{"compound": "Cs2PdF4", "space_group": "I4/mmm", "method": "r2SCAN+rVV10", "V/N [Å³/atom]": 24}
{"compound": "CuRbCl2", "space_group": "R-3m", "method": "r2SCAN+rVV10", "calculated band gap Eg [eV]": 3.4}
{"compound": "EuThF6", "space_group": "P-6m2", "method": "r²SCAN", "remark": "the magnetic order is undecided", "maximum atomic magnetic moment μ_max [μB]": 6.66, "net magnetization [T]": 0.72, "magnitude of the spin polarization at the Fermi level [%]": 100, "lowest energy among non-FM spin configurations, referenced to FM [meV per magnetic atom]": 3}
{"compound": "PtAg2O2", "space_group": "P-3m1", "method": "r²SCAN", "theoretical density [g cm⁻³]": 9.85, "ΔE vs. competing phases [meV per atom]": 160, "cohesive energy [eV per atom]": 3.65, "density of states at the Fermi energy [per eV per atom]": 0.48}
{"compound": "TlCl", "space_group": "Cmcm", "method": "r2SCAN+rVV10", "net magnetization [Bohr magnetons per atom]": 0.0}
{"compound": "CN adsorbed on the C-terminated 3C-SiC(111) surface at a strain of −1%", "method": "GGA-PBEsol", "energy change upon grafting [eV per site]": 0.866}
{"compound": "AlAs alloyed with 20% InAs, co-doped with 10^19.15 cm⁻³ Cd and 10^18.7 cm⁻³ Te and grown at 900 °C with an anion share of 0.73", "method": "HSE (33% exact exchange) defect energies in mass action", "remark": "in holes, at the solubility limit", "log₁₀ of the upper limit on doping in cm⁻³": 17.70}
{"compound": "Co4HfBaSi4", "space_group": "P4/mmm", "method": "r²SCAN", "V/N [Å³/atom]": 16}
{"compound": "BeK2O2", "space_group": "P2_1/c", "method": "evGW0 from r2SCAN", "minimum vertical QP gap in eigenvalue-only self-consistent GW with fixed W (evGW0) [eV]": 6.45}
{"compound": "delta-MoN", "space_group": "P6_3mc", "method": "r²SCAN", "theoretical density [g cm⁻³]": 9.09, "cohesive energy [eV per atom]": 5.72, "density of states at the Fermi energy [per eV per atom]": 0.34, "expt.": "MoN (hexagonal): density 9.18 g/cm³ (theoretical density)"}
{"compound": "AlRe", "space_group": "P4/nmm", "method": "GGA-PBE", "ΔHf [eV per atom]": -0.3}
{"compound": "Ni2Sb2Te", "space_group": "P6_3mc", "method": "r²SCAN", "calculated band gap Eg [eV]": 0.0}
{"compound": "CsCl-type RuSc", "method": "GGA-PBE", "ΔHf [eV per atom]": -0.5, "expt.": "formation enthalpy -89 kJ/mol (give or take 0.023, by direct synthesis calorimetry)"}
{"compound": "CuI, doped with 10^15.1 cm⁻³ S, grown at 350 °C with anion share 0.8", "method": "HSE (33% exact exchange) defect energies in mass action", "log₁₀(p/cm⁻³)": 20.27, "log10 of the compensating charge concentration in cm⁻³": 13.75, "common logarithm of the solubility per cubic centimeter": 16.93, "supersaturation Δμ [eV]": -0.226}
{"compound": "K2Si4O9", "space_group": "P-3", "method": "r²SCAN", "Wulff-shape surface energy Σγ_hkl A_hkl/ΣA_hkl [J/m²]": 0.53, "area fraction of the dominant facet family in the Wulff shape [%]": 65, "particle flatness (Wulff model)": 3.83, "elongation of the Wulff shape": 1, "sphericity (Wulff construction)": 0.66, "formation energy of a 5-nanometer particle [eV per atom]": -2.746}
{"compound": "Si with 30% Ge, doped with 10^15.4 cm⁻³ Zn, grown at 700 °C", "method": "Our DFT code (r2SCAN)", "remark": "an upper limit", "log10 of the compensating charge concentration in cm⁻³": 12}
{"compound": "AlIrLa", "space_group": "Pnma", "method": "GGA-PBE", "V/N [Å³/atom]": 21}
{"compound": "GaSb grown in a hydrogen ambient (10^−1 bar, 700 °C, anion share 0) with Zn at a doping level of 10^20.6 cm⁻³ and given a post-growth anneal at 400 °C", "method": "VASP (PBEsol with hybrid band edges)", "log₁₀(p/cm⁻³)": 20.55, "EA − EV [eV]": 0.0107, "common logarithm of the solubility per cubic centimeter": 20.13}
{"compound": "monoclinic CuF2", "space_group": "P21/c", "method": "r²SCAN", "net magnetization [Bohr magnetons per atom]": 0.0}
{"compound": "ZrN (B1) at N richness 0.32", "method": "PBE surface energies in the Wulff construction", "percentage of {100} facets [%]": 99.3}
{"compound": "Ga3LiO5", "space_group": "Cm", "method": "r²SCAN", "V/N [Å³/atom]": 10}
{"compound": "Cu4Sm3Ge4(011) surface", "space_group": "Immm", "method": "RPBE", "Ea(H2(g) dissociative adsorption, RPBE) [eV]": 0.48, "H2 dissociation TS energy (RPBE) [eV]": 0.48, "RPBE dissociative adsorption energy of H2 (adjacent fragments) [eV]": 0.34}
{"compound": "MgTe with 48% ZnTe, doped with 10^17.3 cm⁻³ Li, grown at 500 °C with anion share 1", "method": "VASP (PBEsol with hybrid band edges)", "remark": "in holes, at the solubility limit", "log₁₀ of the upper limit on doping in cm⁻³": 14.14}
{"compound": "Rh2RuGe2", "space_group": "P-3m1", "method": "r²SCAN", "theoretical density [g cm⁻³]": 10.02, "ΔE vs. competing phases [meV per atom]": 115, "cohesive energy [eV per atom]": 5.32, "density of states at the Fermi energy [per eV per atom]": 0.47}
{"compound": "Au6Cu4Cs(001) surface", "space_group": "P4/mmm", "method": "GGA-PBE", "E_surf [J/m²]": 0.2}
{"compound": "RhBa3O(100) surface", "space_group": "Pnma", "method": "r2SCAN+rVV10", "WF [eV]": 2.4}
{"compound": "CeN", "space_group": "Fm-3m", "method": "GGA-PBE", "net magnetization [Bohr magnetons per atom]": 0.2}
{"compound": "AlBaF5", "space_group": "P2_1", "method": "r2SCAN, with faces that a learned potential relaxed and DFT didn't", "E_f (5 nm NP, from slabs relaxed by MLIP, not DFT) [eV per atom]": -4.007}
{"compound": "Cu4ScBa", "space_group": "P6/mmm", "method": "r²SCAN", "V/N [Å³/atom]": 20}
{"compound": "WAg2Te4", "space_group": "I-42m", "method": "HSE", "calculated band gap Eg [eV]": 1.0}
{"compound": "OsLuGe", "space_group": "I4/mmm", "method": "r²SCAN", "theoretical density [g cm⁻³]": 12.79, "ΔE vs. competing phases [meV per atom]": 461, "cohesive energy [eV per atom]": 5.61, "density of states at the Fermi energy [per eV per atom]": 0.66}
{"compound": "niobium-doped WSe2 containing 40 mol% WS2, with a dopant concentration of 10^20.6 cm⁻³, grown at 1100 °C and anion share 0.6", "method": "VASP (PBEsol with hybrid band edges)", "log₁₀(p/cm⁻³)": 20.60, "EA − EV [eV]": 0.158, "common logarithm of the solubility per cubic centimeter": 20.68, "supersaturation Δμ [eV]": -0.0521}